Computed values

[PET-OMat-S (machine-learned potential)] MgBa4 (I4/m, No. 87): average volume per atom = 55.3 Å3/atom
[HSE03+SOC] CaP (P-62m, No. 189): computed electronic band gap = 0.81 eV
[r2SCAN meta-GGA] GaAl2In3Sb6 (P31m, No. 157), +0.75% (0001) biaxial strain: average volume per atom = 32.5 Å3/atom
[PET-MAD-S 1.6+D3(BJ) (machine-learned potential)] Ir3Rb2CsS6 (Cm, No. 8), +1% (001) biaxial strain (remark: without LO-TO splitting): highest phonon wavenumber at q = 0 (without LO–TO splitting) = 340 cm-1
[DFT (PBEsol)] Ag2RbFrTeSe (C2/m, No. 12): Hill shear modulus = 15.85 GPa, Young's modulus E in the Hill approximation = 40.16 GPa, ω_max(Γ) of the simulation cell = 165.7 cm-1, mixing energy relative to FrRbAg2Te2 and FrRbAg2Se2 in the P-3m1 structure = 5.599 meV/atom, Poisson's ratio (Voigt–Reuss–Hill average) = 0.267, aggregate compressional wave velocity VP = 2.844 km s⁻¹
[DFT-LDA] NbK2O3F (I4mm, No. 107): computed electronic band gap = 1.64 eV
[TASK] In2AgS3I (Cm, No. 8) (remark: doubtful): hole effective mass (harmonic mean over directions) = 1.438 m_e
[DFT-LDA] RuLaBa2O6 (R-3, No. 148), +0.75% (0001) biaxial strain (remark: not the ground state): magnetic moment = 0.29 Bohr magnetons per atom
[r2SCAN meta-GGA] Sn2CuAu2Co (Immm, No. 71) (remark: not the ground state; doubtful): average volume per atom = 17.8 Å3/atom
[r2SCAN meta-GGA] MoNbZrP3 (R3, No. 146): average volume per atom = 16.3 Å3/atom
[PBE0] InCdPSe (R3m, No. 160), lattice parameters set to CdInPS values: computed lowest direct bandgap = 2.049 eV
[SevenNet-l3i5 (machine-learned potential)] SnIn2Rh2 (P-3m1, No. 164): formation energy = -0.44 eV per atom
[DFT (PBEsol)] RuTi3 (Immm, No. 71), +1% (001) biaxial strain: lowest q = 0 optical phonon frequency ν_opt (minus sign if imaginary) = 170.1 cm-1
[DFT-LDA] Al3Cr8B (P422, No. 89): formation energy = 0.20 eV per atom
[PBEsol on HSE06 bands with spin–orbit coupling] AlBNAs (R3m, No. 160), -1% (11-20) biaxial strain (remark: doubtful): one-third of the trace of the hole mobility tensor at 300 K = 301.6 cm² V⁻¹ s⁻¹, average hole mobility in the strained plane at 300 K = 289.4 cm² V⁻¹ s⁻¹, out-of-plane hole mobility at 300 K (normal to the strain plane) = 326.0 cm² V⁻¹ s⁻¹
[r2SCAN meta-GGA] GaAgSiSe4 (I-4, No. 82): static k value = 9.5
[AM05] MoCoN2 (P63/mmc, No. 194), lattice parameters set to CdMoN2 values: magnetic moment = 0.71 Bohr magnetons per atom
[SevenNet-l3i5 (machine-learned potential)] RbH (P63/mmc, No. 194): average volume per atom = 27.1 Å3/atom [lab value: RbH (Fm-3m): volume 27.35 Å³/atom (298 K, diffraction)]
[r2SCANh] NbGaO4 (F-43m, No. 216), uniaxial strain ε = +0.75% along [110]: computed electronic band gap = 6.42 eV
[r2SCAN meta-GGA] ordered Ge0.25Si0.75O2 (Pmmm, No. 47): computed lowest direct bandgap = 4.871 eV
[r2SCAN meta-GGA] CaAl2S4 (Cccm): ⟨ε∞⟩ = 4.521, directionally averaged long-wavelength refractive index = 2.126
[DFT-LDA] ordered Mg0.5Zn0.5O (Cmmm, No. 65), at 3 GPa: average volume per atom = 11.8 Å3/atom
[optB88-vdW] cubic CaGeO3 perovskite (Pm-3m, No. 221) (remark: doubtful: the result may have an error that comes from the set-up or the analysis): lowest q = 0 optical phonon frequency ν_opt (minus sign if imaginary) = -126.6 cm-1
[MS-B86bl] RhSn2 (Fm-3m), on the lattice of PtSn2: near-Fermi-level density of states (DOS, window half-width ≈ 0.2 eV) = 0.412 states/eV per atom, Fermi velocity averaged over the Fermi surface = 8.114 10⁵ m/s